First-principles data

Compound & Space group & measured & Theory & Remark & Formation energy [eV/atom] \\
\hline
Cd3SSeTe & P3m1 & - & revPBE+D3 & - & -0.53 \\
hexagonal Ni$_7$Al$_2$Pb$_2$ & P$\bar{6}$m2 & - & LDA & doubtful: it includes the strain energy of another functional's geometry & -0.03 \\
monoclinic arsenic selenide & P2$_1$/c & formation enthalpy -85.9 kJ/mol (at 298 K, by fluorine combustion calorimetry) & LAK & doubtful: it includes the strain energy of another functional's geometry & -0.03 \\
Ta2VN3 & Pmn21 & - & PET-OMat-S (machine-learned potential) & - & -1.19 \\
monoclinic Hf$_2$CoPtSi$_4$ & Pm & - & r2SCAN & doubtful: it includes the strain energy of another functional's geometry & -0.43 \\
tetragonal lithium chloride & I4/mmm & LiCl (Fm-3m): formation enthalpy -408.5 kJ/mol (compiled standard enthalpy) & optB88-vdW & - & -2.03 \\
hexagonal CaAgAs & P$\bar{6}$2m & - & PBE & - & -0.79 \\
hexagonal Ga$_3$V$_3$N$_8$ & P$\bar{6}$ & - & LDA & doubtful: it includes the strain energy of another functional's geometry & -0.65 \\
monoclinic TiReSe$_4$ & P2$_1$/m & - & optB88-vdW & - & -0.71 \\
SnGeTe2 & Imma & - & PBEsol & - & -0.17 \\
SnGeC8 & R3m & - & PBE & - & 1.10 \\
La3YO6 & Pm & - & r2SCAN & doubtful: it includes the strain energy of another functional's geometry & -3.77 \\
trigonal Hf$_2$Si$_6$C$_7$Ge & P3m1 & - & optB88-vdW & doubtful: it includes the strain energy of another functional's geometry & -0.12 \\
scheelite-type yttrium tantalate & - & YTaO4 (M' monoclinic, P2/c): formation enthalpy -2067 kJ/mol (powder, 298 K, oxide melt solution calorimetry with literature oxide enthalpies) & PBEsol & - & -3.35 \\
cubic YRuBi & F$\bar{4}$3m & - & PBEsol & - & -0.25 \\
monoclinic TaMoTe$_4$ & Pm & - & r2SCAN & doubtful: it includes the strain energy of another functional's geometry & -0.36 \\